Calculated properties

W2SnO8 in C2/c by HSE06 => calculated least direct gap 4.25 eV
IrScO4 in P21/c by r2SCAN => calculated least direct gap 0.36 eV
CuRb3Se2 in R-3c by HSE06 => calculated least direct gap 2.85 eV
Nb2AsS10 in P21212 by r2SCAN+D4 => calculated least direct gap 1.24 eV
Ga3Na3Te2O12 in Ia-3d by r2SCANh => calculated least direct gap 3.88 eV, density 5.13 g/cm³, energy above competing phases -35 meV/atom
TaSm3O7 in C2221 by HSE06 (remark: 4f levels left out) => calculated least direct gap 5.40 eV, calculated band gap with spin-orbit coupling 5.01 eV
Cr4FeLiO8 in F-43m by r2SCAN+U => calculated least direct gap 1.78 eV
PbBaO3 in Imma by B3LYP => calculated least direct gap 0.82 eV, calculated band gap with spin-orbit coupling 0.80 eV, density 8.05 g/cm³, energy above competing phases 0 meV/atom; vs measured: PbBaO3 (perovskite, Pm-3m): density 8.3 g/cm³
SrPbO2 in C2/c by HSE06 => calculated least direct gap 2.16 eV, calculated band gap with spin-orbit coupling 2.10 eV
tetragonal double perovskite WCdSr2O6 by HSE06 => calculated least direct gap 4.63 eV
Ba2CN2Cl2 in C2/m by HSE06 => calculated least direct gap 5.36 eV, density 3.66 g/cm³, energy above competing phases -24 meV/atom
Mg2SiO4 in Cmc21 by r2SCAN0 => calculated least direct gap 8.35 eV, density 3.93 g/cm³, energy above competing phases 205 meV/atom; vs measured: Mg2SiO4 (forsterite, Pnma): band gap 8.4 eV (single crystal); Mg2SiO4 (olivine, Pnma): density 3.224 g/cm³ (single crystal, 298 K, bulk density of crystal)
Bi3SbTe6 in R3m by HSE06 => calculated least direct gap 1.02 eV, calculated band gap with spin-orbit coupling 0.10 eV, density 7.03 g/cm³, energy above competing phases 2 meV/atom
(C2H7ON4)(C2N3) in C2/c by HSE06 => calculated least direct gap 5.55 eV
Hf2TiO6 in Pbcn by r2SCAN => calculated least direct gap 3.83 eV
K3Cu3P2 in R-3m by HSE06 => calculated least direct gap 2.09 eV
NaZnSO4F in C2/c by HSE06 => calculated least direct gap 6.88 eV
chalcopyrite MgSiAs2 by HSE06 => calculated least direct gap 1.82 eV, calculated band gap with spin-orbit coupling 1.77 eV, density 3.59 g/cm³, energy above competing phases -13 meV/atom; vs measured: band gap 1.83 eV
BiNaO2 in C2/c by HSE06 => calculated least direct gap 1.88 eV
HfAg3NaTe4 in P-43m by HSE06 => calculated least direct gap 2.97 eV, calculated band gap with spin-orbit coupling 2.33 eV
Rh2CdS4 in Fd-3m by HSE06 => calculated least direct gap 2.12 eV, calculated band gap with spin-orbit coupling 1.95 eV
HgAg2SiSe3S in Cm by HSE06 => calculated least direct gap 1.18 eV, calculated band gap with spin-orbit coupling 1.01 eV, density 5.90 g/cm³, energy above competing phases 33 meV/atom
orthorhombic NbBiO4 by r2SCANh => calculated least direct gap 4.37 eV, calculated band gap with spin-orbit coupling 4.07 eV, density 7.29 g/cm³, energy above competing phases -43 meV/atom; vs measured: optical gap 3.08 eV (at an unstated temperature, by diffuse reflectance, on a polycrystal); NbBiO4 (P-1): band gap 3.36 eV (powder, diffuse reflectance); NbBiO4 (phase not stated): density 7.297 g/cm³ (from XRD lattice parameters)
Zn2TeSe in R3m by HSE06 => calculated least direct gap 1.55 eV; vs measured: ZnSe0.5Te0.5 (alloy, F-43m): band gap 2.3 eV
MgS in F-43m by HSE06 => calculated least direct gap 4.59 eV
Na2Zn2Si2O7 in Ama2 by r2SCANh => calculated least direct gap 5.33 eV, density 3.60 g/cm³, energy above competing phases -4 meV/atom
Cu2HgSiTe2Se2 in Fmm2 by HSE06 => calculated least direct gap 0.86 eV, calculated band gap with spin-orbit coupling 0.59 eV
NbNaS6 in Cc by HSE06 => calculated least direct gap 2.58 eV
W2Ba3O9 in C2/c by HSE06 => calculated least direct gap 4.46 eV, calculated band gap with spin-orbit coupling 4.39 eV, density 7.66 g/cm³, energy above competing phases 19 meV/atom
GaAgCs2F6 in R-3m by HSE06+D3 => calculated least direct gap 4.97 eV, density 5.19 g/cm³, energy above competing phases 14 meV/atom
A-site-ordered perovskite Sn4Cu3SrO12 by r2SCAN+U+rVV10 => calculated least direct gap 2.17 eV, calculated band gap with spin-orbit coupling 2.17 eV
zinc-blende GaSb in F-43m by HSE06 => calculated least direct gap 0.75 eV, calculated band gap with spin-orbit coupling 0.51 eV, density 5.50 g/cm³, energy above competing phases -252 meV/atom; vs measured: band gap 0.68 eV (sphalerite, 298 K), band gap 0.7 eV (zincblende, 300 K), density 5.62 g/cm³ (zincblende)